First-principles data

- Sr2Ag12Ga5 (space group R-3m, #166): r²SCAN N(E_F) 0.26 per eV per atom
- Y4Rh3Ga16 (space group P4/mmm, #123): r²SCAN optical dielectric constant (real part, 633 nm) -0.07, imaginary part of the dielectric function at 633 nm 31
- Y8Ge5As (space group I-4): r²SCAN average Bader volume of Y 17.1 Å³, average Bader volume of Ge 34.7 Å³, average Bader volume of As 33.7 Å³
- Ba28In11 (space group Imm2, #44): r²SCAN 5d-projected local density of states at the Fermi level per eV per barium atom 0.38, 5s-projected local density of states at the Fermi level per eV per indium atom 0.010, 5p-projected local density of states at the Fermi level per eV per indium atom 0.66
- Pd2PtBi2 (space group R-3m, #166): r²SCAN atomic volume 21.2 A^3/atom
- Mg3Ag4Zn (space group I4/mmm): r²SCAN average Bader volume of Mg 6.1 Å³, average Bader volume of Ag 26.1 Å³, average Bader volume of Zn 15.3 Å³
- NaLiPuCl5 (space group C2/c, #15): r2SCAN+rVV10 total magnetic moment per atom 0.62 μB/atom
- ScTiTa2C4 (space group P2/m, #10): r²SCAN Ti NQCC (absolute value) 5.32 MHz, highest Ti NQR frequency 1.02 MHz
- Pd3AgAu (space group C2/m, #12): r²SCAN N(E_F) 0.91 per eV per atom
- Sr2Cu2Ga3 (space group C2/m): r²SCAN R(450 nm) 50 %, R(550 nm) 58 %, R(633 nm) 57 %, R(650 nm) 57 %
- Ti3Al (space group P63/mmc, #194): r²SCAN (remark: metallic, and in good metals electrons carry most of the heat) electronic part of the thermal conductivity at room temperature derived from the electrical resistivity via the W–F law 14 W/(m·K), K/G 1.86, longitudinal elastic wave velocity (v_l) 6.98 km/s, transverse sound velocity 3.91 km/s, Debye sound velocity v_D 4.35 km/s, Debye temperature 508 K, minimal lattice thermal conductivity (k_min) 1.3 W/(m·K); vs experiment: Debye temperature = 495 K (polycrystal, calorimetric, specific heat)
- TiAg4 (space group I4/m): r²SCAN average Bader volume of Ti 11.5 Å³, average Bader volume of Ag 18.4 Å³
- Ba6Rh2AsBr3 (space group C2/m, #12): r2SCAN+SOC valence-band spin splitting 0.00 meV, spin-splitting parameter α of the valence band 0.00 eV Å, conduction-band spin splitting Δ_c 0.00 meV, spin-splitting coefficient α for conduction electrons 0.00 eV Å
- Zr3Fe2Si4 (space group C2/m, #12): r²SCAN shear modulus 94.6 GPa, E 234 GPa, Poisson coefficient 0.23, ρ 5.89 g/cm3, incompressibility K 146 GPa, elastic anisotropy index Aᵁ 0.25
- C11H15N3O3 (space group P21): r2SCAN+rVV10 conduction-band effective mass 11.00 m₀
- BaCdP2O7 (space group P-1): r2SCAN shifted to the HSE06 gap n_∞ 1.69, optical permittivity ε_opt 2.85, n(589 nm) 1.70, Δn (long-wavelength limit) 0.016, double refraction for 589 nm light 0.017, Abbe number V_d 69
- BaSbO3 (space group R-3, #148): r2SCAN shifted to the HSE06 gap n_∞ 2.35, optical permittivity ε_opt 5.53, n(589 nm) 2.64, Δn (long-wavelength limit) 0.014, double refraction for 589 nm light 0.021, absorption threshold for vertical transitions at α = 1 μm⁻¹ 2.73 eV
- Rb2KWO3F3 (space group Fmm2, #42): r2SCAN shifted to the HSE06 gap a-axis refractive index at 589 nm 1.79, index of refraction along b at a wavelength of 589 nm 1.55, n_c(589 nm) 1.66
- MgCoRuO6 (space group P-31c, #163): r2SCAN+U E_form -1.39 eV/atom
- La2Ag3AuSn4 (space group P-4m2, #115): r²SCAN E_form -0.50 eV/atom
- YPd14In (space group P4/mmm, #123): r²SCAN average Bader volume of Y 12.6 Å³, average Bader volume of Pd 16.0 Å³, average Bader volume of In 14.5 Å³
- CaFe5O7 (space group Cmcm, #63): r2SCAN+U separation of the two highest valence bands in the VBM spin channel 0.00 eV
- Sr12Ga6Al (space group Im-3, #204): r²SCAN Sr-site V_zz 4.31 ×10²¹ V/m², Sr-site field-gradient asymmetry parameter 0.32, Sr NQCC (absolute value) 31.8 MHz, highest Sr NQR frequency 5.25 MHz, Ga-site V_zz 5.31 ×10²¹ V/m², Ga-site field-gradient asymmetry parameter 0.52
- RbTlPuF6 (space group P-31c, #163): r²SCAN computed electronic band gap 1.44 eV
- NiV2S5 (space group Cmcm, #63): r2SCAN+rVV10 average Bader charge of Ni 0.34 e, average Bader charge of V 1.57 e, average Bader charge of S -0.70 e
- Li2SrRu2O7 (space group I4/mmm, #139): HSE06 computed electronic band gap 1.83 eV
- Sr2NiF7 (space group P21/c, #14): r2SCAN+U E_form -3.32 eV/atom
- TiV4 (space group P42/mnm): r²SCAN average Bader charge of Ti 0.73 e, average Bader charge of V -0.18 e
- Hf4MnIn3 (space group P4/mmm, #123): r²SCAN N(E_F) 0.54 per eV per atom
- C6H3N3O2S (space group P21/c, #14): r2SCAN+rVV10 ΔE(VB1–VB2) 0.00 eV
- CuAu14Sb (space group Amm2, #38): r²SCAN N(E_F) including spin-orbit coupling 0.36 per eV per atom
- La2ScRh4Sn3 (space group P-4m2, #115): r²SCAN interband ε_2 at 3 eV 13, interband ε_2 at 5 eV 7.3